With PET-MAD-S 1.6 (machine-learned potential), we obtain for In2Al4As5Sb in P3m1, trigonal a G_H of 31.50 GPa, an E_Hill of 80.60 GPa, a C11 of 105.0 GPa, a C12 of 44.00 GPa, a C13 of 30.13 GPa and a C33 of 129.9 GPa.

Calculations on ordered Ag2CdSiSe0.5S0.5Te3 in P1, triclinic with MACE-MPA-0 (machine-learned potential) yield a heat of formation of -0.2 eV/atom.

With r2SCAN, we obtain for TiGeO4 in I-4, tetragonal a heat of formation of -2.5 eV/atom.

With PET-OMAD-S (machine-learned potential), we obtain for TlSnSbBr6 in P312, trigonal a C44 of 6.48 GPa, a Hill-averaged Poisson ratio of 0.377, a longitudinal acoustic velocity (polycrystalline average) of 2.064 km/s, a transverse wave speed c_T in a polycrystalline solid of 0.916 km/s and a Θ_D (elastic) of 92.60 K.

With HSE06, we obtain for NpPt in Cmcm, orthorhombic (+2% biaxial strain in the (001) plane) a calculated band gap of 0.0 eV.

Calculations on strontium thioaluminate in I422, tetragonal (on the lattice of BaAl2S4) with HSE06 yield an average nearest-neighbor distance ⟨d_NN⟩ of 2.412 Å and a mean bond length between the Sr site and its 8 nearest neighbours of 3.301 Å.

Calculations on Pb3Si3N8 in P-6, hexagonal (+0.8% biaxial strain in the (0001) plane) with MS1 yield a volume of 14 Å^3/atom.

Measurements on unstrained Li2BaCd2Ge2 (R-3m) find a = 4.593, c = 26.119 Å (single crystal, 200 K, single-crystal X-ray diffraction). With PBEsol, we obtain for Li2BaCd2Ge2 in R-3m, rhombohedral (-2% uniaxial strain along [1-100]) a cell parameter a of 4.491 Å, a lattice parameter c of 25.91 Å, a theoretical density of 5.664 g cm⁻³, an average nearest-neighbor distance ⟨d_NN⟩ of 2.784 Å, a min. Cd–1NN distance of 2.658 Å and a longest Cd–neighbour distance in the first coordination sphere of 2.788 Å.

With HSE06, we obtain for Ru6Zn5P in Immm, orthorhombic a calculated band gap of 0.0 eV.

Calculations on MgZn3Se2Te2 in P3m1 with LDA yield a calculated minimum direct band gap of 0.550 eV.

Calculations on Ca2Co2NiGe2 in Pmma, orthorhombic with PBE yield a heat of formation of -0.4 eV/atom.

Calculations on NbTiMoS6 in P3m1, trigonal (+1% biaxial strain in the (0001) plane) with rVV10 yield a volume of 20 Å^3/atom.

Calculations on CsCl-type IrAl (+1.5% uniaxial strain along [001], other dimensions held) with OFR2 (remark: doubtful: the average over energy may be far from the value at the Fermi level itself, and can even change the other way) yield a near-Fermi-level density of states (DOS, window half-width ≈ 0.2 eV) of 0.339 states/eV per atom.

With SCAN+rVV10, we obtain for Y4CGe2 in I4/mmm, tetragonal (remark: doubtful: it includes the strain energy of another functional's geometry) a heat of formation of -0.8 eV/atom.

Calculations on MoPtGa in Cmmm (+1% uniaxial strain along [100]) with r2SCAN yield a near-Fermi-level density of states (DOS, window half-width ≈ 0.2 eV) of 0.551 states/eV per atom, an energy relative to the unstrained structure of 0.466 meV atom⁻¹ and a σ (uniaxial, tension positive) of 0.797 GPa.

Experiment gives Li2ZnGeS4 (Pc) a volume of 19.84 Å³/atom (296 K, diffraction). Calculations on Li2ZnGeS4 in Pmn21 with PET-OMAD-S (machine-learned potential) yield a volume of 20 Å^3/atom.